Al2S2Te (space group I41md), (110) surface
functional: r²SCAN
valence band maximum below the vacuum level: 5.63 eV

FO5TiTlW (space group Ima2)
functional: r2SCANh
V/N: 15.0 Å^3/atom

Tm2V2O7 (space group Fd-3m)
functional: r²SCAN
shear elastic modulus: 103 GPa
elastic modulus (E): 266 GPa

Hf3MgN4 (space group I4/mmm)
functional: r²SCAN
magnetic moment per atom: 0.00 Bohr magnetons per atom

AgBi3 (space group R-3m)
functional: r2SCAN+rVV10
shear elastic modulus: 18 GPa
elastic modulus (E): 49 GPa

Pd3SSeTl2 (space group R3m)
functional: r²SCAN
ΔEf: -0.41 eV atom⁻¹

GeNa2O4Zn (space group Pc)
functional: r²SCAN
shear elastic modulus: 30 GPa
elastic modulus (E): 79 GPa

HoTe3 (space group Cmcm)
functional: r2SCAN+rVV10
ΔEf: -1.06 eV atom⁻¹

CaNi2P2 (space group I4/mmm)
functional: r2SCAN+rVV10
shear elastic modulus: 84 GPa
elastic modulus (E): 208 GPa

Mg4TeSe2S (space group P-4m2), Li on Mg's site
functional: r2SCAN+rVV10, against HSE06's band edges
deepest defect level measured from the nearest band edge: 1.06 eV
acceptor ionization energy: 1.06 eV

double perovskite Ba2NbO6Sc
functional: r²SCAN
calculated smallest direct gap: 3.22 eV

SeSn2Te2 (space group Pnma)
functional: HSE06
calculated band gap: 0.14 eV

CrS6Ta2 (space group P-31m), (0001) surface
functional: r2SCAN+rVV10
WF: 5.33 eV

NaSe2Y (space group R-3m)
functional: r2SCAN+rVV10
ΔEf: -2.00 eV atom⁻¹

YMoC2 (space group Pnma), (102) surface
functional: r²SCAN
γ_surf: 1.80 J m-2

luzonite Ga3AlAs4 (space group P-43m), (210) surface
functional: r²SCAN
remark: may be polar
γ_surf: 1.05 J m-2

Na2MgPb (space group P63/mmc)
functional: optB86b-vdW
calculated band gap: 0.00 eV
experimental value: band gap = 0 eV (metallic, no gap)

AlMg14Sn (space group P-6m2)
functional: r²SCAN
Wulff shape elongation: 1
flatness of the crystal's equilibrium form: 1.21
dominant facet family's share of the equilibrium crystal shape (ECS) area: 44 %
weighted surface energy of the Wulff shape: 0.62 J m-2
5 nm particle formation energy: 0.100 eV atom⁻¹
degree of sphericity of the equilibrium crystal habit: 0.92

Cu6PbSn (space group Pmm2)
functional: r²SCAN
V/N: 14.7 Å^3/atom

Si2Se (space group P2/c), element: Se
functional: r2SCAN+rVV10
formation energy of a surface Se vacancy: 2.27 eV

Sc2TeY (space group Cmcm)
functional: GGA-PBEsol
bulk elastic modulus: 68 GPa

ilmenite-type ZnGeO3 (space group R-3)
functional: HSE06
ΔEf: -1.64 eV atom⁻¹

VMnCoGa (space group F-43m), (110) surface
functional: r²SCAN
WF: 4.56 eV

Co4Pd5 (space group I4/mmm)
functional: r²SCAN
ΔEf: 0.02 eV atom⁻¹